{"compound": "CsAl2I6F", "space_group": "Pa-3", "method": "DD-r2SCANH with spin-orbit coupling", "calculated bandgap energy [eV]": 6.16}
{"compound": "spinel Co3Se4", "space_group": "Fd-3m, cubic", "method": "hybrid DFT (HSE06)", "calculated bandgap energy [eV]": 1.18}
{"compound": "Sc3AsSe3", "space_group": "Pm-3m, cubic", "system": "temperature: 300", "method": "DFT (r2SCAN)", "remark": "without scattering by electrons", "maximum directional lattice thermal conductivity at 300 K from the Boltzmann transport equation with r2SCAN [W/(m K)]": 8.92, "isotopically pure average lattice thermal conductivity at 300 K (r2SCAN, BTE) [W/(m K)]": 9.21, "a-axis lattice thermal conductivity at 300 K (r2SCAN, phonon BTE) [W/(m K)]": 8.92, "component of the lattice thermal conductivity tensor along b at 300 K (DFT-r2SCAN, BTE) [W/(m K)]": 8.92, "κph ∥ c (300 K, BTE, r2SCAN) [W/(m K)]": 8.92}
{"compound": "litharge (PbO)", "method": "r2SCAN+rVV10", "energy of the next band above the CBM at the same k-point, relative to the CBM [eV]": 0.00, "minimum VB1–VB2 splitting over states near the VBM [eV]": 1.48, "effective hole mass mh* along the direction of smallest mass [m_e]": 1.12, "hole effective mass in the heaviest direction [m_e]": 3.24, "abs(Ev↑ − Ev↓) [eV]": 0.00, "vertical energy spacing from the valence band edge to the next band below [eV]": 1.71}
{"compound": "Tl2O", "space_group": "P-3m1, trigonal", "method": "HSE06 with spin-orbit coupling", "minimum direct gap minus fundamental gap from HSE06 with spin-orbit coupling [eV]": 0.25, "HSE06 band gap reduction due to spin-orbit coupling [eV]": 0.10}
{"compound": "Sn3Sc2TeO12", "space_group": "Cmmm, orthorhombic", "system": "species: Si", "method": "DFT (r2SCAN)", "energy released on reacting with solid Si [eV per Si atom]": 6.03, "weight gain in the first step of silicon uptake [%]": 3.3}
{"compound": "Sn2PtS6", "space_group": "P-31m, trigonal", "system": "carriers: electrons, per-atom: 0.05", "method": "DFT (r2SCAN)", "Tc at 0.05 e/atom electron doping (r2SCAN) [K]": 9.6, "superconducting critical temperature Tc at an electron doping of 0.05 per atom (anisotropic theory, r2SCAN) [K]": 10.6, "r2SCAN λep at 0.05 e⁻/atom doping": 0.79, "Allen-Dynes logarithmic average frequency ωln for n-type doping of 0.05 carriers per atom, calculated with r2SCAN [meV]": 18.7}
{"compound": "K2ZnSb", "space_group": "R3m", "method": "r2SCAN, for the best-conducting or the mean polarisation", "photon energy at which the interband ε2 reaches 1 for the best-conducting or the mean polarization [eV]": 0.61}
{"compound": "TiFe2O5", "space_group": "Cc, monoclinic", "lab value": "TiFe2O5 (pseudobrookite, Cmcm): band gap 2.3 eV (single crystal, approximate value)", "method": "r2SCAN+U", "calculated bandgap energy [eV]": 2.41}
{"compound": "MoS2", "space_group": "R-3m, rhombohedral", "lab value": "MoS2 (P63/mmc): formation enthalpy -275.4 kJ/mol (298 K)", "method": "r2SCAN+rVV10", "formation energy from the elements [eV per atom]": -0.99}
{"compound": "orthorhombic InS", "space_group": "Pnnm", "lab value": "volume 23.29 Å³/atom (diffraction)", "method": "r2SCAN+rVV10", "mean atomic volume [Å^3/atom]": 23.8}
{"compound": "Mg3Zr9C2N10", "space_group": "P-3m1", "method": "DFT (r2SCAN)", "ratio of the second-largest to the largest principal plasma energy": 1, "solar absorptance αs (flat surface) [%]": 51, "light transmittance τv of a layer of thickness 200 nm under daylight illumination [%]": 9, "−Re(ε)/Im(ε) at a wavelength of 555 nm": 0.00, "555 nm reflectivity [%]": 8, "reflectance contrast between polarisations at 555 nm [points]": 0}
{"compound": "Sc2Cu2Ba4O9", "space_group": "Fmmm, orthorhombic", "method": "r2SCAN+U", "K0 [GPa]": 102}
{"compound": "Gd2Be3W2O12", "space_group": "I41/acd", "method": "DFT (r2SCAN)", "K0 [GPa]": 165}
{"compound": "Al2IrRe4", "space_group": "I4/mmm, tetragonal", "method": "DFT (r2SCAN)", "K0 [GPa]": 292}
{"compound": "rock-salt ZnS", "space_group": "Fm-3m", "lab value": "ZnS (F-43m): band gap 3.7 eV (295 K, optical transmission)", "method": "hybrid DFT (HSE06)", "calculated bandgap energy [eV]": 0.73}
{"compound": "BeMgTe2", "space_group": "I-42d, tetragonal", "method": "DD-RSH-CAM with spin-orbit coupling", "calculated difference between the lowest direct and fundamental band gaps (E_dir − Eg) in DD-RSH-CAM [eV]": 0.00}
{"compound": "InBr3", "space_group": "P-3, trigonal", "method": "hybrid DFT (HSE06)", "calculated smallest direct gap [eV]": 3.17}
{"compound": "MoSi2-type Al2Os", "method": "DFT (r2SCAN)", "crystal density [g/cm3]": 9.79, "energy relative to competing phases [meV atom⁻¹]": -87, "cohesive energy Ec [eV per atom]": 5.73}
{"compound": "Cs3Ge", "space_group": "C2, monoclinic", "method": "DFT (r2SCAN)", "site magnetic moment (max.) [μB]": 0.09, "saturation magnetization [T]": 0.00, "magnitude of the spin polarisation P at the Fermi energy [%]": 0.00}
{"compound": "Al3Sr2O6", "space_group": "I-43m, cubic", "method": "hybrid DFT (HSE06)", "formation energy from the elements [eV per atom]": -3.04}
{"compound": "Co2Fe6Mn", "space_group": "C2/m, monoclinic", "system": "(3 1 0) surface plane", "method": "DFT (r2SCAN)", "work function [eV]": 4.01}
{"compound": "Bi4Si3O12", "space_group": "I-43d, cubic", "method": "r2SCAN+rVV10 with the gap of HSE06, with independent particles", "largest principal refractive index in the long-wavelength limit": 1.98, "E0 (Wemple-DiDomenico model) [eV]": 9.1}
{"compound": "GaRbSb4", "space_group": "Pnma, orthorhombic", "system": "temperature: 600, bands: hse06, carriers: electrons, doping: 19", "method": "strained cells' stresses (r2SCAN+rVV10)", "longitudinal elastic constant cl (input to AMSET) [GPa]": 50}